DFT results

Crystal; Symmetry; Case; Theory; Remark; Result; experimental value
SnMo5; Cmmm; -; r2SCAN; -; "total EPC strength λ 0.756; electronic MFP λe (T = 300 K) 2.675 nm"; -
Al7Cu; C2/m; -; r2SCAN; -; "total EPC strength λ 0.414; electronic MFP λe (T = 300 K) 15.07 nm"; -
AlZnCuTi; F-43m; -; r2SCAN; doubtful: two programs disagree under PBEsol; total EPC strength λ 0.292; -
CaInAuAl; Cmc21; -; r2SCAN; -; "total EPC strength λ 0.311; electronic MFP λe (T = 300 K) 13.79 nm"; -
PdCuTi6; Pm-3; -; r2SCAN; -; "total EPC strength λ 0.723; electronic MFP λe (T = 300 K) 1.720 nm"; -
WPd2; Immm; -; r2SCAN; doubtful; "total EPC strength λ 0.437; electronic MFP λe (T = 300 K) 7.228 nm"; -
HfGe; Cmcm; -; PBEsol; -; "total EPC strength λ 0.264; electronic MFP λe (T = 300 K) 10.46 nm"; -
Au2CuAg; Pmm2; -; r2SCAN; -; "total EPC strength λ 0.248; electronic MFP λe (T = 300 K) 22.73 nm"; -
PtNb2Si2; Immm; lattice fixed to that of Nb2NiSi2; r2SCAN; -; "total EPC strength λ 0.236; electronic MFP λe (T = 300 K) 10.76 nm"; -
Zn2HfMg; Fm-3m; -; r2SCAN; -; "total EPC strength λ 0.210; electronic MFP λe (T = 300 K) 15.02 nm"; -
Nb2WC3; Amm2; lattice fixed to that of WMo2C3; PBEsol; -; "total EPC strength λ 0.693; electronic MFP λe (T = 300 K) 3.570 nm"; -
CuInSb; F-43m; -; r2SCAN; doubtful: two programs disagree under PBEsol; total EPC strength λ 0.537; -
ZrAgCu4; F-43m; -; r2SCAN; -; "total EPC strength λ 0.510; electronic MFP λe (T = 300 K) 4.053 nm"; -
Nb3V; Fm-3m; -; r2SCAN; -; "total EPC strength λ 1.724; electronic MFP λe (T = 300 K) 1.729 nm"; -
InY3N; Pm-3m; -; r2SCAN; -; "total EPC strength λ 0.212; electronic MFP λe (T = 300 K) 9.739 nm"; -
Ir2Nb3Zr3; Pmm2; lattice fixed to that of Ti3Nb3Ir2; PBEsol; -; "total EPC strength λ 0.444; electronic MFP λe (T = 300 K) 4.569 nm"; -
Co6NbTa; Fm-3m; ε_biax = +1% in the (110) plane; r2SCAN; -; "total EPC strength λ 0.178; electronic MFP λe (T = 300 K) 12.78 nm"; -
rock-salt TiN; Fm-3m; +1.2% shear strain between [001] and [110]; PBEsol; -; "total EPC strength λ 0.671; electronic MFP λe (T = 300 K) 4.366 nm"; -
CaLaIrZn; Amm2; -; r2SCAN; -; "total EPC strength λ 0.376; electronic MFP λe (T = 300 K) 5.506 nm"; -
TiNb; Imma; -; r2SCAN; doubtful; "total EPC strength λ 1.640; electronic MFP λe (T = 300 K) 1.151 nm"; TiNb (alloy, Im-3m): electron–phonon coupling constant 0.888 (by McMillan's formula, McMillan formula)
CaBa; P4/mmm; -; PBEsol; -; "total EPC strength λ 0.402; electronic MFP λe (T = 300 K) 3.658 nm"; -
W3Mo5; Im-3m; -; r2SCAN; -; "total EPC strength λ 0.362; electronic MFP λe (T = 300 K) 13.77 nm"; -
MgPtV6; Pm-3; -; PBEsol; doubtful; "total EPC strength λ 1.095; electronic MFP λe (T = 300 K) 1.036 nm"; -
ZnRhZrMg; F-43m; -; r2SCAN; -; "total EPC strength λ 0.599; electronic MFP λe (T = 300 K) 3.201 nm"; -